First-principles data

Measurements on unstrained ScVO4 (I41/a) find a highest zone-centre phonon of 826.1 cm⁻¹ (powder, Raman). According to GGA-PBEsol, scheelite-type ScVO4 in I41/a (+2% biaxial strain in the (110) plane) (remark: without LO-TO splitting) has a highest Γ-point phonon frequency of 841 1/cm.
At the LAK level, hexagonal Sn2PbTe3 in P6_322 shows a volume of 36 Å3/atom.
At the SevenNet-0 (machine-learned potential) level, tetragonal Ag2CoSiO4 in I-42m shows a frequency of the lowest Γ-point optical mode (negative values denote imaginary frequencies) of 37.63 1/cm.
At the DFT-LDA level, Ir8CoRu in P4/m shows a density of states within about 0.4 eV of the Fermi energy of 1.048 states/eV per atom.
According to GW (G₀W₀@r2SCAN), tetragonal Cu2InBSe4 in I-4 has a computed Eg (direct) of 1.292 eV.
According to HSE, Nb2WMo3 in Cmm2 has a density of states within about 0.2 eV of the Fermi energy of 0.455 states/eV per atom.
According to HSEsol, half-Heusler DyPdBi (remark: not the ground state) has a density of states within about 0.2 eV of the Fermi energy of 2.285 states/eV per atom, a spin polarization ratio near the Fermi energy of -98.79 % and a maximum local spin moment of 4.970 μB.
According to HSE, trigonal Ba2CaS3 in P-3m1 has a computed electronic band gap of 3.1 eV.
At the GGA-PBEsol level, tetragonal NaHS in I4/m (+2.4% (001) biaxial strain, out-of-plane dimension fixed) shows a total (electronic + ionic) dielectric constant of 11.
Experimentally, CuAlS2 (I-42d) has a volume of 18.38 Å³/atom (diffraction). At the GGA-PBEsol level, monoclinic CuAlS2 in C2 shows a volume of 20 Å3/atom.
At the GGA-PBEsol level, zinc blende MgTe (+2.4% (001) biaxial strain, out-of-plane dimension fixed) shows a frequency of the lowest Γ-point optical mode (negative values denote imaginary frequencies) of 221.2 1/cm, a one-third of the trace of the high-frequency dielectric tensor of 5.645, a direction-averaged n(0) of 2.376 and a birefringence n∥ − n⊥ relative to the optic axis of -0.009.
At the GGA-PBEsol level, tetragonal TaSn in I4/mmm (cell parameters taken from VSn) shows a density of states within about 0.2 eV of the Fermi energy of 0.796 states/eV per atom, an average electron speed at the Fermi level of 3.979 10⁵ m/s, an unscreened plasma energy averaged over polarisation directions of 4.803 eV, an intraband plasma energy for polarisation parallel to the basal plane of 5.449 eV, an intraband plasma energy for polarisation parallel to the c axis of 3.133 eV and an orientation-averaged ρλ product of 9.919 10⁻¹⁶ Ω m².
At the r²SCAN level, trigonal Pb2SnS2Te in P-3m1 (-1.2% [0001] uniaxial strain) shows a strain energy of 0.644 meV atom⁻¹ and a σ (uniaxial, tension positive) of -0.576 GPa.
At the HSE06+D3(BJ) level, triclinic LiO8 in P-1 shows a density of states within about 0.2 eV of the Fermi energy of 0.122 states/eV per atom.
At the GW (G₀W₀@r2SCAN) level, HfTi4S10 in C2/m (+1.6% biaxial strain in the (001) plane) shows a computed Eg (direct) of 1.172 eV.
According to r2SCAN+rVV10, rhombohedral MoHf2S6 in R-3 has a net magnetic moment μ of 0.2 μ_B/atom.
According to PET-OMat-S (machine-learned potential), CuHg2GaTe4 in I-4 has a volume of 32 Å3/atom.
According to DFT-LDA, trigonal Sn3Pt2S8Se2 in P3m1 (-1.5% [11-20] uniaxial strain) (remark: doubtful: it relaxed to a cell whose proportions differ from the given one's by over 8%) has a volume of 20 Å3/atom.
According to B3PW91, trigonal ScAgS2 in P3m1 has a computed electronic band gap of 2.9 eV.
At the AM05 level, cubic NiZrF6 in Fm-3m ((001) in-plane biaxial strain of -1.5%) shows a maximum local spin moment of 1.696 μB, a strain energy of 5.711 meV atom⁻¹ and a mean in-plane stress σ∥ (positive = tensile) of -3.927 GPa.
At the MACE-MPA-0 (machine-learned potential) level, tetragonal CuTiP2 in P4/nmm shows a bulk modulus K of 136 GPa.
At the HSE level, trigonal NiRe2O8 in P-3m1 ((0001) in-plane biaxial strain of +1%) shows a net magnetic moment μ of 0.2 μ_B/atom.
According to GGA-PBEsol, LaY2AlN in P4/mmm has a polycrystalline transverse sound velocity of 3.324 km/s and a Debye temperature from elastic constants of 387.1 K.
According to r²SCAN, monoclinic GeTi3O8 in P2/m has a Debye temperature from elastic constants of 794.0 K.
According to HSE, CaInSnH in P3m1 has a computed electronic band gap of 0.5 eV.
According to HSE, orthorhombic SnGe2C in Pmm2 has a volume of 19 Å3/atom.
At the evGW@r2SCAN level, half-Heusler ZrPdSn ((111) in-plane biaxial strain of +2%) shows a computed electronic band gap of 0.6 eV.
At the r2SCAN+D3(BJ) level, monoclinic ordered SnS0.5Se1.5 in Pm shows a frequency of the lowest Γ-point optical mode (negative values denote imaginary frequencies) of 66.15 1/cm.
At the GGA-PBEsol level, tetragonal ScGe2TaO8 in I-4m2 shows a Debye temperature from elastic constants of 564.0 K.
At the r2SCAN+rVV10 level, tetragonal NaBa4AuC2O10 in I-42m (external pressure of 12 GPa) shows a computed Eg (direct) of 3.157 eV.
As measured, NbC (Fm-3m) has a volume of 11.16 Å³/atom (diffraction). At the TM level, NbC in P-62m shows a volume of 12 Å3/atom.
According to mBEEF, gamma′-Ni4N has a volume of 10 Å3/atom.